DFT results

Task: estimate the GGA-PBEsol result for AgInTe2 in I-42m (+1% biaxial strain in the (110) plane, other dimensions held) (remark: doubtful).
Answer: ε(0) 13.4
As measured, unstrained AgInTe2 (I-42d) has a static permittivity of 16.1 (298 K).

Task: estimate the PBEsol+D3 result for GaAlO3 in R3m (at 1 GPa).
Answer: calculated minimum direct band gap 2.444 eV
Experimentally, GaAlO3 (alloy, R-3c) has a band gap of 6.45 eV (film, XPS energy-loss onset).

Q: What does DD-PBE0 give for Be2Hg2ZnS5 in I-4m2?
A: The calculated minimum direct band gap is 2.063 eV.

Task: estimate the GGA-PBEsol result for LiTaS3 in R3c (remark: without LO-TO splitting).
Answer: ω_max(Γ) 459 1/cm

Task: estimate the PET-OMAD-S (machine-learned potential) result for Na2SnZrSe4 in P2/m.
Answer: atomic volume 24.4 Å³/atom

Q: What does HSE06 hybrid DFT give for Li2ScGaS4 in I-4 (remark: doubtful)?
A: The m_h* (harmonic average over directions) is 1.704 m_e.

Task: estimate the GGA-PBEsol result for Si7C in P-4m2 (at 15 GPa).
Answer: atomic volume 15.4 Å³/atom

Task: estimate the r2SCAN meta-GGA result for LiHg2BSe4 in I-4 (remark: without LO-TO splitting).
Answer: ω_max(Γ) 559 1/cm

Q: What does r2SCAN meta-GGA give for Mg3HgSe2Te2 in R3m (remark: without LO-TO splitting)?
A: The ω_max(Γ) is 306 1/cm.

Q: What does GGA-PBEsol give for HgTe in P4_2/mnm?
A: The atomic volume is 36.5 Å³/atom.
As measured, HgTe (F-43m) has a volume of 34.01 Å³/atom (diffraction).

Q: What does GGA-PBEsol give for Sn2Si3 in Imm2 (at 4.5 GPa) (remark: without LO-TO splitting)?
A: The ω_max(Γ) is 473 1/cm.

Task: estimate the HSE06 hybrid DFT result for Mo5Pt3 in Cmmm.
Answer: density of states within about 0.2 eV of the Fermi energy 0.546 states/eV per atom, VRH shear modulus G 136.2 GPa, Young's modulus (Voigt–Reuss–Hill average) 355.2 GPa, ν_H 0.304, polycrystalline longitudinal sound velocity 5.739 km s⁻¹ and polycrystalline shear wave velocity 3.045 km s⁻¹

Task: estimate the optB88-vdW result for La3YSb4 in Cmmm.
Answer: density of states within about 0.2 eV of the Fermi energy 0.120 states/eV per atom

Q: What does r2SCAN meta-GGA give for BaIrF6 in R-3m (+1.5% biaxial strain in the (11-20) plane)?
A: The atomic volume is 14.9 Å³/atom.
Experiment gives unstrained BaIrF6 (R-3) a volume of 14.38 Å³/atom (293 K, diffraction).

Q: What does GGA-PBEsol give for Na2AsPS4 in P1 (+2% uniaxial strain along [001])?
A: The calculated band-gap energy is 1.42 eV.

Task: estimate the GGA-PBEsol result for Pd2AuAl in P4/mmm.
Answer: lowest zone-center optical phonon frequency (negative if imaginary) 91.77 1/cm, ρ_ab (phonon-limited, 300 K) 6.051 micro-ohm cm, ρ_c (phonon-limited, 300 K) 5.339 micro-ohm cm, electron-phonon coupling strength λ 0.212 and electron MFP at 300 K 20.62 nm